DFT results

| Formula | Symmetry | System | Theory | Remark | Result | observed |
|---|---|---|---|---|---|---|
| Co3Pt3NiSn intermetallic | Amm2, orthorhombic | - | GGA-PBEsol | - | net magnetic moment 0.78 μB/atom | - |
| TaSiGe | P3112 | - | MS-PBEl | - | density of states within about 0.2 eV of the Fermi level 0.347 states/eV per atom | - |
| ordered Mg0.25Cd0.75S0.5Se0.5 | R3m, rhombohedral | - | OFR2 | doubtful: the gap is so narrow that the bands may be inverted | mean electron effective mass 0.22 m_e | - |
| cadmium bismuth oxide CdBi2O6 | P-31m, trigonal | - | r²SCAN | - | volume 14.2 Å³/atom | CdBi2O6 (P321): volume = 13.93 Å³/atom (diffraction) |
| C6H8N2O2 | P21/c, monoclinic | under 4 GPa pressure | rVV10 | - | mean electron effective mass 2.21 m_e | - |
| Cu5Ge | R32 | -0.75% uniaxial strain along [11-20] | r²SCAN | - | mean transverse strain 0.283 % | - |
| sodium silver selenide NaAgSe | Cmme, orthorhombic | - | SevenNet-0 (machine-learned potential) | doubtful: it relaxed to a cell whose proportions differ from the given one's by over 8% | lowest optical phonon at the zone centre (negative if imaginary) 24.48 cm⁻¹ | - |
| ordered Mg0.4Hg0.6S0.4Te0.6 | Imm2, orthorhombic | under 6 GPa pressure | GGA-PBEsol | - | volume 22.1 Å³/atom | - |
| hafnium zirconium molybdenum oxide Hf2ZrMoO8 | P-42m, tetragonal | - | MACE-MPA-0 (machine-learned potential) | - | elastic constant C11 453.8 GPa; elastic constant C12 130.1 GPa; elastic constant C13 77.21 GPa; elastic constant C33 266.8 GPa; elastic constant C44 -40.38 GPa | - |
| Mn3FeCo4 intermetallic | P4/mmm, tetragonal | - | rVV10 | - | formation energy -0.03 eV/atom | - |
| potassium strontium cadmium antimonide K2SrCdSb2 | P-4m2, tetragonal | fixed Rb2SrCdSb2 cell | DD-PBE0 | - | theoretical smallest direct gap 1.073 eV | - |
| ordered NbMo0.5W0.5Se4 | Pm, monoclinic | - | HSE06+D3(BJ) | - | theoretical band gap 0.00 eV | - |
| silver manganese selenide AgMnSe2 | R3m, rhombohedral | - | r2SCAN+SOC | - | net magnetic moment 1.00 μB/atom | - |
| Cu4Rh | I4/m | - | r²SCAN | - | formation energy 0.02 eV/atom | - |
| nickel tin antimonide Ni4Sn3Sb | Cm, monoclinic | - | r²SCAN | - | density of states within about 0.4 eV of the Fermi level 0.451 states/eV per atom; energy relative to the Pmm2 order -1.832 meV/atom | - |
| V5CoSi2 | P-4m2 | +2.4% uniaxial strain along [110] | LDA | - | density of states within about 0.2 eV of the Fermi level 0.782 states/eV per atom | - |
| cubic perovskite lanthanum manganite | - | - | GGA-PBEsol | - | density of states within about 0.2 eV of the Fermi level 0.233 states/eV per atom; spin polarisation near the Fermi level -27.30 %; largest spin moment on one atom 2.823 μB | LaMnO3 (perovskite, Pnma): ordered moment = 3.9 μB (for Mn) |
| CdI2-type silicon disulfide | P-3m1, trigonal | shear strain of +4.5% between the [0001] and [1-100] directions | PET-MAD-S 1.6+D3(BJ) (machine-learned potential) | - | energy relative to the unstrained cell 0.886 meV/atom; shear stress 0.236 GPa | - |
| Y6AgIn5 intermetallic | Cmmm, orthorhombic | ε_[001] = +0.8%, uniaxial | r²SCAN | - | lattice constant a 5.288 Å; lattice constant b 15.88 Å; lattice constant c 7.488 Å; density 6.421 g/cm³; mean distance to the nearest neighbour 3.205 Å; shortest distance from Y to its first shell of neighbours 3.180 Å | - |
| CsBi4Te6 | C2/m | +2% biaxial strain in the (100) plane, other dimensions held | HSEsol | - | theoretical band gap 0.83 eV | unstrained CsBi4Te6 (C2/m): band gap = 0.1 eV (powder, 295 K, infrared diffuse reflectance) |
| H5AsCl2 | Imm2, orthorhombic | - | SevenNet-l3i5+D3(BJ) (machine-learned potential) | - | formation energy -0.15 eV/atom | - |
| zirconium ruthenium silicide Zr3RuSi3 | C2/m, monoclinic | - | PET-OMat-S (machine-learned potential) | - | volume 17.3 Å³/atom | - |
| barium hafnium selenide Ba2HfSe4 | P21/m, monoclinic | shear strain of +2.25% between the [100] and [010] directions | GGA-PBEsol | - | hole mass (harmonic mean over directions) 1.163 m_e; energy relative to the unstrained cell 0.146 meV/atom; shear stress 0.069 GPa | - |
| MgCo2 | Fd-3m | - | r²SCAN | - | formation energy -0.01 eV/atom | - |
| Sr6SnSiNF | F-43m | - | LDA | doubtful: it includes the strain energy of another functional's geometry | formation energy -1.22 eV/atom | - |
| ordered Mg0.25Cd0.5Zn0.25Te | P-42m, tetragonal | - | AM05 | - | lowest optical phonon at the zone centre (negative if imaginary) 34.99 cm⁻¹ | - |
| Sc4IrCu2Zn intermetallic | R-3m, rhombohedral | - | BEEF-vdW | - | formation energy -0.52 eV/atom | - |
| In2HfSiO7 | Cm, monoclinic | ε_[001] = -0.8%, uniaxial | HSE | - | theoretical band gap 4.49 eV | - |
| Ni3Pb intermetallic | Pm-3m, cubic | - | GGA-PBEsol | - | density of states within about 0.4 eV of the Fermi level 0.930 states/eV per atom | - |
| Mn5Al6 intermetallic | Immm, orthorhombic | - | HSE | doubtful | volume 15.7 Å³/atom | - |
| Au2SiSe2S | Cmc21, orthorhombic | - | vdW-DF2 | - | volume 28.6 Å³/atom | - |
| titanium zirconium tin sulfide Ti2ZrSnS8 | P2/m, monoclinic | fixed Hf2ZrSnS8 cell | evGW0@r2SCAN | - | theoretical band gap 1.17 eV | - |